First-principles data

## C54 TiSi2 (space group Fddd)
PET-MAD (a learned potential that was trained on r2SCAN), at its own relaxed structure and not DFT's results
mean atomic volume: 13.8 Å³/atom
measured: volume 14.14 Å³/atom (diffraction)

## FeSi-type PdGa
GGA-PBEsol results
mean atomic volume: 14.5 Å³/atom
measured: volume 14.68 Å³/atom (295 K, diffraction)

## tetragonal dimolybdenum nitride
revPBE+D3 results
mean atomic volume: 11.6 Å³/atom
measured: volume 11.76 Å³/atom (diffraction)

## Pb5S2I6 (space group C2/m, #12)
r²SCAN results
mean atomic volume: 37.4 Å³/atom
measured: volume 35.26 Å³/atom (diffraction)

## hexagonal perovskite Ba3MgSb2O9
RPBE results
mean atomic volume: 15.3 Å³/atom
measured: volume 14.21 Å³/atom (diffraction)

## SrO2 (space group I4/mmm)
MACE-MPA-0 (a learned potential that was trained on PBE), at its own relaxed structure and not DFT's results
mean atomic volume: 14.8 Å³/atom
measured: volume 13.76 Å³/atom (diffraction)

## Cs2Hg3I8 (space group Cm)
LDA results
mean atomic volume: 41.0 Å³/atom
measured: volume 45.23 Å³/atom (294 K, diffraction)

## B19 TiPt (space group Pmma, #51)
BLYP results
mean atomic volume: 16.4 Å³/atom
measured: TiPt (Pm-3m): volume 16.26 Å³/atom (diffraction)